α-quartz silica [P3_221, trigonal], -1.5% equibiaxial strain in (11-20); PBEsol; unit-cell edge length a 4.892 Å; cell length c 5.353 Å; volumetric mass density 2.674 g/cm³; average nearest-neighbor distance ⟨dNN⟩ 1.615 Å; shortest Si–neighbor distance in the first coordination shell 1.615 Å; longest Si bond length in the first coordination shell 1.620 Å [measured: unstrained SiO2 (α-quartz (low quartz), P3121): density = 2.65 g/cm³; unstrained SiO2 (α-quartz, P3121): a = 4.9, c = 5.397 Å (single crystal)]
orthorhombic Dy3Ni2Si2 [Pbcm, orthorhombic]; PBE; unit-cell edge length a 5.501 Å; lattice constant b 7.718 Å; cell length c 12.46 Å
orthorhombic disilicon dinitride oxide [Cmc2_1, orthorhombic], ε_[100] = +1%, uniaxial; PBE; unit-cell edge length a 9.056 Å; lattice constant b 5.529 Å; cell length c 4.889 Å; volumetric mass density 2.718 g/cm³; average nearest-neighbor distance ⟨dNN⟩ 1.680 Å; shortest O–neighbor distance in the first coordination shell 1.644 Å [measured: Si2N2O (Cmc21): a = 8.843, b = 5.473, c = 4.835 Å (on the paper's own axes); unstrained Si2N2O (orthorhombic, Cmc21): density = 2.81 g/cm³ (theoretical density)]
tetragonal AgFeCrF6 [P4_2nm, tetragonal]; PBE+U; unit-cell edge length a 5.044 Å; cell length c 9.874 Å